First-principles data

crystal, space group, theory, volume [Å³/atom], experiment
Nd10OSe14, I41/acd, revPBE+D3, 25, "volume 25.10 Å³/atom (293 K, diffraction)"